C4H4O4 (Pc): theory against experiment

### Volume
| source | value | notes |
|---|---|---|
| r2SCAN+rVV10 | 8.95 Å³/atom | calculated |
| measured | 9.67 Å³/atom | 180 K, diffraction |